Simulation summary

intermetallic Ag2Au2In [C2/c] by r²SCAN → enthalpy of formation -0.13 eV atom⁻¹
YMnAl [Imma], (103) surface by r²SCAN → electron work function 3.51 eV
Bi3SbO7 [P-1] by HSE → calculated energy gap 3.53 eV [experiment: band gap 2.71 eV (powder, UV-vis diffuse reflectance)]
copper aluminum vanadium oxide Cu8Al7VO16 [R-3m], (01-12) facet by r²SCAN → surface energy 1.04 J/m²
barium titanium oxide Ba3Ti2O7 [Fmm2] by r²SCAN → flatness of the Wulff construction 2.01, percentage area of the main crystallographic form in the equilibrium habit 53 %, mean specific surface energy of the Wulff polyhedron 0.666 J/m²
intermetallic PaScTc2 [Fm-3m] by r²SCAN → cell volume per atom 18.4 Å³/atom
PaZrCo [P4/mbm], (211) surface, no spin by r²SCAN → electron work function 3.69 eV
hafnium niobium antimonide HfNb4Sb4 [I4/m], (120) facet by r²SCAN → surface energy 1.06 J/m²
KBePO4 [Pna2_1] by r²SCAN → flatness of the Wulff construction 1.02, percentage area of the main crystallographic form in the equilibrium habit 23 %, mean specific surface energy of the Wulff polyhedron 0.67 J/m²
bismuth scandium oxide BiScO4 [P2/c] by r²SCAN → cell volume per atom 12.6 Å³/atom
intermetallic Li3Cd3Sn [P6_3/m] by RPBE (remark: +0.09 eV and −0.88 eV on other faces) → ΔE_O (RPBE) -0.53 eV
Ti24Ga8C16O [P-6m2], no spin by r²SCAN → enthalpy of formation -0.96 eV atom⁻¹
thallium copper tin telluride Tl2Cu2SnTe4 [Fmm2], (110) facet by r²SCAN → E_vac − E_VBM 5.07 eV
Cu2ZnSiTeSe3 [Cm] by HSE → calculated energy gap 1.34 eV
strontium silver oxide Sr5Ag2O8 [I4/mmm] by r²SCAN → enthalpy of formation -2.12 eV atom⁻¹
gadolinium copper oxide GdCuO2 [R-3m] by r²SCAN+U+rVV10 → incompressibility 124 GPa